Computed values

formula, symmetry, case, method, remark, result, experimental value
B2 CoTi, Pm3̄m, [111] axis strained uniaxially by -1.5%, PET-OMat-S (machine-learned potential), -, energy relative to the unstrained structure 1.708 meV atom⁻¹; uniaxial tensile stress (negative in compression) -2.755 GPa, -
CuInSe2, I41/amd, -, r2SCAN meta-GGA, -, average DOS within approximately ±0.2 eV of the Fermi level 0.427 states/eV per atom; ΔE relative to I4̄2d 208.3 meV atom⁻¹, -
GeSi₃, Pm, -4.5% isotropic strain within the (001) plane, DFT (PBE), -, distance from Ge to its farthest first-shell neighbor 2.410 Å; relative change in the (001) interplanar spacing 2.087 %, -
Sn₂Zr₂SSe₇, -, "two-dimensional crystal, -1.2% in-plane uniaxial strain perpendicular to the shortest lattice vector", WC, -, average DOS within approximately ±0.2 eV of the Fermi level 0.203 states/eV per atom, -
HfO₂ (hafnium(IV) oxide), -, two-dimensional crystal, PET-OMat-S (machine-learned potential), -, mean 2D Young's modulus 158.9 N/m, -
Ta3MoSe8, -, sheet, MACE-MPA-0 (machine-learned potential), -, ΔEf -0.75 eV/atom, -
alpha-cristobalite silicon(IV) oxide, -, +3.6% isotropic strain within the (001) plane, r2SCAN meta-GGA, -, calculated min. direct gap 6.022 eV, "unstrained SiO2 (P42/mnm): optical gap 8.75 eV (single crystal, 290 K, optical absorption threshold)"
ilmenite-type manganese metagermanate, -, [0001] axis strained uniaxially by -2.4%, DFT (PBEsol), "doubtful: differences from other cells or methods may come from unequal k-meshes, smearings or other settings", largest atomic spin magnetic moment 3.944 μ_B, "MnGeO3 (R-3): ordered moment 4.6 μB (for Mn, at 4.2 K, by neutron diffraction, on a powder)"
MoW₃VC₄N, Cm, [100] axis strained uniaxially by +0.75%, r2SCAN meta-GGA, -, distance from Mo to its farthest first-shell neighbor 2.214 Å; avg. transverse strain εT -0.142 %, -
GeSb₂Te₄ (GST-124), I4̄m2, -, DFT (PBEsol), -, ΔEf -0.01 eV/atom, "GeSb2Te4 (layered tetradymite-like, R-3m): formation enthalpy -79.14 kJ/mol (298 K, silver-saturated, extrapolated from 455-505 K, EMF of galvanic cells)"
SiGe₃, P4̄m2, +2.4% isotropic strain within the (001) plane, DFT-LDA, without LO-TO splitting, maximum zone-center phonon frequency (no LO-TO splitting) 390 cm^-1, -
NbN (niobium(III) nitride), P6̄2m, -, DFT-LDA, -, average DOS within approximately ±0.2 eV of the Fermi level 0.147 states/eV per atom, -
TlSe-type thallium indium telluride, -, -1% isotropic strain within the (110) plane, DFT-LDA, -, energy relative to the unstrained structure 1.452 meV atom⁻¹; mean biaxial stress (tension positive) -0.725 GPa, -
Cs₂S (dicesium sulfide), Fm3̄m, -, DFT-LDA, -, shear modulus (VRH average) 5.47 GPa; aggregate Young's modulus Y (VRH) 15.11 GPa; elastic constant C11 34.45 GPa; elastic constant C12 14.85 GPa; elastic constant C44 3.62 GPa, -
InAl₃Sb₄, P4̄3m, -, r2SCAN+D3(BJ), -, volume 30.4 Å³/atom, -
VFeN₂Cl₂, P6̄m2, [11̄00] axis strained uniaxially by +2%, rev-vdW-DF2, -, unit-cell edge length a 3.214 Å; cell length c 10.50 Å; density 3.688 g cm⁻³; average nearest-neighbor distance ⟨dNN⟩ 2.043 Å; shortest Fe–neighbor distance in the first coordination shell 2.416 Å; distance from Fe to its farthest first-shell neighbor 2.428 Å, -